When Na3As-type Li₃P (+1% (112̄0) biaxial strain, out-of-plane dimension fixed) is calculated with MACE-MPA-0+D3(BJ) (machine-learned potential), the lowest zone-center optical phonon frequency (negative if imaginary) is 129.8 cm⁻¹.
We ran DFT (PBEsol) on Pb₄MgS₃Se₂ [No. 8] (applied [001]–[010] shear of +1.5%) and found that its hole effective mass (harmonic mean over directions) is 0.211 m0.
We ran PET-OMat-S (machine-learned potential) on TaZr₂HfSi₄ [No. 25] and found that its atomic volume is 17.5 A^3/atom.
When InAlO3 [Cm] (-1.5% uniaxial strain along [001]) is calculated with PW91 (remark: doubtful), the hole effective mass (harmonic mean over directions) is 3.468 m0.
When WS3 [Cmcm] is calculated with DFT-LDA, the ΔE_f is -0.20 eV/atom.
We ran DFT (PBE) on CdHgZn2S4 [P3m1] (-1% biaxial strain in the (0001) plane) (remark: doubtful) and found that its one-third of the trace of the high-frequency dielectric tensor is 7.208 and its static refractive index n(0) averaged over directions is 2.685.
In the lab, HfB2 (P6/mmm) shows a volume of 9.90 Å³/atom (diffraction). When AlB2-type HfB₂ [No. 191] is calculated with DFT (PBE), the atomic volume is 9.9 A^3/atom.
When Zn₄Mg₃O₇ [No. 44] is calculated with DFT (PBEsol), the longest Mg bond length in the first coordination shell is 1.975 Å.